{"compound": "Zn2GeSiSb4", "space_group": "I-4", "method": "HSE06", "calculated band gap [eV]": 0.72}
{"compound": "ordered Cd₀.₂Zn₀.₈Se", "space_group": "I4̄m2", "expt.": "Cd0.2Zn0.8Se (alloy, zincblende, F-43m): band gap 2.37 eV (film, 300 K, spectroscopic ellipsometry)", "method": "TPSSh", "calculated band gap [eV]": 1.85}
{"compound": "ordered Si₀.₂₅Ge₀.₇₅O₂", "space_group": "P4̄", "method": "rev-vdW-DF2", "calculated band gap [eV]": 4.17}
{"compound": "NbHfLuO₆", "space_group": "P3̄1c", "method": "HSE06", "calculated band gap [eV]": 5.08}
{"compound": "orthorhombic molybdenum nickel boride", "expt.": "band gap 0 eV (metallic, no gap)", "method": "HSE06", "calculated band gap [eV]": 0.00}
{"compound": "BaSeBr", "space_group": "Immm", "system": "-4.5% uniaxial strain along [010], other dimensions held", "method": "B3PW91", "calculated band gap [eV]": 2.78}
{"compound": "Pt₂PbSrBa₂O₆", "space_group": "Cm", "method": "OFR2", "calculated band gap [eV]": 0.27}
{"compound": "9R-ZnS", "space_group": "R3m", "expt.": "ZnS (β, F-43m): band gap 3.66 eV", "method": "r2SCAN", "calculated band gap [eV]": 2.75}
{"compound": "lanthanum tungsten nitride (LaWN₃)", "space_group": "Cmcm", "expt.": "LaWN3 (R3c): band gap 1.2 eV (powder)", "method": "DD-PBE0", "calculated band gap [eV]": 2.12}
{"compound": "LiKO", "space_group": "Cmce", "method": "GW (G0W0@PBEsol)", "calculated band gap [eV]": 4.60}
{"compound": "AcScTeO6", "space_group": "P312", "system": "-1% uniaxial strain along [0001]", "method": "LMBJ", "calculated band gap [eV]": 5.14}
{"compound": "CoK₂F₂Br₂", "space_group": "C2/m", "method": "HSE06", "remark": "doubtful: two programs disagree under PBEsol", "calculated band gap [eV]": 4.71}
{"compound": "Cu₂AgPS₄", "space_group": "Pmn2₁", "system": "+0.8% biaxial strain in the (001) plane", "method": "GLLB-SC", "calculated band gap [eV]": 2.49}
{"compound": "Ga₃La₂Sc", "space_group": "P4/mmm", "method": "HSE06", "calculated band gap [eV]": 0.00}
{"compound": "CdPbSTe", "space_group": "R3m", "method": "mTASK", "calculated band gap [eV]": 1.59}
{"compound": "SrLiAs", "space_group": "P4/nmm", "method": "HSE06", "calculated band gap [eV]": 1.48}
{"compound": "MgHgTe2", "space_group": "Amm2", "method": "r²SCAN0", "calculated band gap [eV]": 2.09}
{"compound": "VCo", "space_group": "Cmmm", "method": "HSE06", "calculated band gap [eV]": 0.00}
{"compound": "CuAgIn2Se4", "space_group": "I-4", "expt.": "CuAgIn2Se4 (alloy, I-42d): band gap 1.14 eV (film, optical absorption)", "method": "r²SCAN0", "calculated band gap [eV]": 1.75}
{"compound": "AuK₅As₂", "space_group": "R3̄m", "system": "on the lattice of K5AuP2", "method": "TPSSh", "calculated band gap [eV]": 1.66}
{"compound": "GeAsSe", "space_group": "Pnna", "system": "+2.25% uniaxial strain along [010]", "method": "GLLB-SC", "calculated band gap [eV]": 2.51}
{"compound": "AuCuF6", "space_group": "R-3", "system": "+3% shear strain between [0001] and [11-20]", "method": "r2SCAN", "remark": "doubtful: the gap is so narrow that the bands may be crossed or inverted", "calculated band gap [eV]": 0.07}
{"compound": "SnPb₄BaS₆", "space_group": "C2/m", "method": "r2SCAN", "calculated band gap [eV]": 1.06}
{"compound": "pyrite-type platinum(IV) oxide", "expt.": "PtO2 (P-3m1): band gap 1.8 eV (nanostructure, quoted from Jin et al.)", "method": "HISS", "calculated band gap [eV]": 2.46}